First-principles data

formula, symmetry, case, measured, method, remark, result
Bi₂S₃, No. 166, "ultrathin sheet, 2 layers", -, PBE+D3, -, cleavage energy 0.4 J/m2
CrAgS₂, No. 160, "V_S⁰ (6-fold site), 28-atom cell, from the pure elements", -, MACE-MPA-0 (machine-learned potential), -, formation energy 2.0 eV
MgIr2Si, Fm-3m, "(110) surface, 4.2 Å film", -, r²SCAN, -, density of states within about 0.2 eV of the Fermi level 0.679 states/eV per atom
zinc-blende Sn₀.₅Ge₀.₅, -, -, -, optB88-vdW, -, density of states within about 0.4 eV of the Fermi level 0.076 states/eV per atom
ZrCuInBi, P4/nmm, -, -, PBE, -, lattice constant a 4.168 Å; lattice constant c 9.830 Å; density 9.308 g/cm³; mean distance to the nearest neighbour 2.884 Å; shortest distance between two atoms 2.785 Å
ordered Ge₀.₂₅Si₀.₇₅, No. 12, -, -, r²SCAN, -, mean distance from Ge to its 4 nearest neighbours 2.410 Å
InTl, No. 166, "Zn_Tl, 1 in 16", -, PBE, doubtful, substitution energy 0.3 eV
CuAu-type GaCuSe₂, -, -, "GaCuSe2 (I-42d): volume = 21.76 Å³/atom (293 K, diffraction)", r2SCAN+rVV10, -, volume 21 Å³/atom